Computed values

HSE predicts that C13H24ClNO (P-1) has a computed least direct gap of 5.20 eV and a computed band gap with spin-orbit coupling of 5.19 eV.

HSE predicts that triclinic C13H18O2 (P-1) has a computed least direct gap of 5.78 eV and a computed band gap with spin-orbit coupling of 5.78 eV.

When ScPdSb (F-43m) is measured, the band gap is 0.23 eV. HSE predicts that half-Heusler ScPdSb (F-43m) has a computed least direct gap of 1.42 eV, a computed band gap with spin-orbit coupling of 0.39 eV and a computed least direct gap with spin-orbit coupling of 1.37 eV.

HSE gives orthorhombic BaTm2NiO5 (Immm) (remark: 4f levels left out) a computed least direct gap of 4.15 eV.